Simulation summary

Task: estimate the DFT (PBE) result for tetragonal Nb1 O5 Ta1 (I4mm).
Answer: mean atomic volume 19 Å³ per atom

Task: estimate the DFT (r2SCAN) result for tetragonal Al2 Ni1 Ru1 (P4/mmm) (+0.8% uniaxial deformation along [001]).
Answer: mean atomic volume 13 Å³ per atom

Task: estimate the DFT (LDA) result for monoclinic ordered InP0.25As0.5Sb0.25 (Pm) (-1% uniaxial deformation along [010]).
Answer: mean atomic volume 28 Å³ per atom

Q: What does revPBE+D3(BJ) give for hexagonal As2 Mg4 Se1 (P-6m2)?
A: The mean atomic volume is 27 Å³ per atom.

Experimentally, unstrained Cu1 S1 (P63/mmc) has a volume of 16.82 Å³/atom (55 K, diffraction).
Task: estimate the DFT (PBEsol) result for tetragonal Cu1 S1 (P42/mmc) (+1.6% uniaxial deformation along [100]).
Answer: mean atomic volume 18 Å³ per atom

Task: estimate the PBE+U result for monoclinic As6 Gd1 Pd4 (C2/c).
Answer: mean atomic volume 20 Å³ per atom

Task: estimate the GFN1-xTB (tight binding) result for cubic ordered InP0.5As0.5 (F-43m).
Answer: mean atomic volume 27 Å³ per atom

Task: estimate the DFT (PBEsol) result for trigonal Ba1 O3 Sr2 (P-3m1).
Answer: mean atomic volume 18 Å³ per atom

Task: estimate the DFT (PBE) result for BaSrHfTiO6 (Pmmm) (+1% biaxial strain in the (001) plane).
Answer: mean atomic volume 14 Å³ per atom

Q: What does RPBE give for tetragonal ordered Cd0.5Hg0.5S0.5Te0.5 (P4/mmm)?
A: The mean atomic volume is 26 Å³ per atom.

Task: estimate the DFT (PBE) result for HfTiO4 (P-421m).
Answer: mean atomic volume 12 Å³ per atom

Q: What does rVV10 give for trigonal C1 Ge2 Pb1 Si2 (P3m1) ((0001) in-plane biaxial strain of -0.8%)?
A: The mean atomic volume is 19 Å³ per atom.

Task: estimate the DFT (LDA) result for hexagonal Mo1 Pb2 (P6422) (-0.75% uniaxial deformation along [1-100]).
Answer: mean atomic volume 21 Å³ per atom

Q: What does DFT (PBE) give for trigonal Mn1 P2 V1 (P-3m1)?
A: The mean atomic volume is 13 Å³ per atom.

Task: estimate the DFT (PBEsol) result for monoclinic Au2 In2 O3 Te3 (C2).
Answer: mean atomic volume 21 Å³ per atom

Task: estimate the DFT (PBEsol) result for tetragonal La1 O4 Pb1 Sc1 (I4mm) (-1.5% uniaxial deformation along [001]).
Answer: mean atomic volume 15 Å³ per atom

Q: What does MACE-MPA-0 (machine-learned potential) give for rhombohedral C2 Nb1 Zr1 (R-3m)?
A: The mean atomic volume is 12 Å³ per atom.

Q: What does MACE-MPA-0 (machine-learned potential) give for monoclinic Ge2 Ni7 Pt1 Si6 (Pm)?
A: The mean atomic volume is 13 Å³ per atom.

Measurements on B4 O12 Pr1 Sc3 (C2/c) find a volume of 11.00 Å³/atom (diffraction).
Q: What does MACE-MPA-0+D3(BJ) (machine-learned potential) give for rhombohedral B4 O12 Pr1 Sc3 (R32)?
A: The mean atomic volume is 11 Å³ per atom.

Task: estimate the DFT (PBEsol) result for ScYN2 (P3m1).
Answer: mean atomic volume 15 Å³ per atom

Task: estimate the RPBE result for rhombohedral Ag1 Al1 Au5 Sn1 (R3m).
Answer: mean atomic volume 19 Å³ per atom

Task: estimate the DFT (PBE) result for Ba2ZrSnSe6 (P4/mmm).
Answer: mean atomic volume 31 Å³ per atom

Q: What does DFT (PBEsol) give for orthorhombic ordered Sn0.125Ge0.875 (Pmm2)?
A: The mean atomic volume is 24 Å³ per atom.

Task: estimate the PET-OMat-S (machine-learned potential) result for orthorhombic Hf2 Ir1 Nb1 O8 (Cmm2) (-2.4% uniaxial deformation along [100]).
Answer: mean atomic volume 12 Å³ per atom

As measured, O2 Zr1 (Pca21) has a volume of 11.28 Å³/atom (diffraction).
Task: estimate the PET-MAD-S 1.6 (machine-learned potential) result for orthorhombic O2 Zr1 (Pca21).
Answer: mean atomic volume 11 Å³ per atom

Task: estimate the MACE-MPA-0 (machine-learned potential) result for tetragonal Ta1 Ti1 (P4/mmm).
Answer: mean atomic volume 18 Å³ per atom

Task: estimate the DFT (PBEsol) result for monoclinic Ca1 O6 Pb1 Ti1 Zr1 (Pm) ((010) in-plane biaxial strain of +3%).
Answer: mean atomic volume 14 Å³ per atom

Task: estimate the DFT (LDA) result for trigonal ordered ZnS0.5Te0.5 (P3m1) ((11-20) in-plane biaxial strain of -1.5%).
Answer: mean atomic volume 23 Å³ per atom

Q: What does DFT (PBE) give for orthorhombic ordered CaZr0.5Ti0.5O3 (Pmm2)?
A: The mean atomic volume is 14 Å³ per atom.

Task: estimate the WC result for orthorhombic In1 Li1 Se2 (Pna21) ((010) in-plane biaxial strain of -1%).
Answer: mean atomic volume 26 Å³ per atom

When unstrained Na3BiO4 (P2/c) is measured, the volume is 13.08 Å³/atom (diffraction).
Task: estimate the PET-OMat-S (machine-learned potential) result for Na3BiO4 (Cmmm) (-1.6% biaxial strain in the (001) plane).
Answer: mean atomic volume 13 Å³ per atom

Q: What does rev-vdW-DF2 give for hexagonal ordered W0.75Mo0.25Se2 (P-6m2)?
A: The mean atomic volume is 21 Å³ per atom.